Calculated properties

Ir2 Mg3 Rh1 (P4/mmm, #123); rVV10; average DOS within approximately ±0.2 eV of the Fermi level: 0.789 states/eV per atom
Hg1 Li1 Rb1 Te1 (F-43m, #216); TASK; calculated band gap: 2.9 eV
Bi4 O7 (P-1, #2), +1% (001) biaxial strain; HSE06; calculated minimum direct band gap: 2.384 eV; vs measured: unstrained Bi4 O7 (P-1): band gap 1.89 eV (optical gap quoted from earlier work)
Ca1 Co1 O8 S2 (C2/m, #12); PBEsol; V/N: 12 Å^3/atom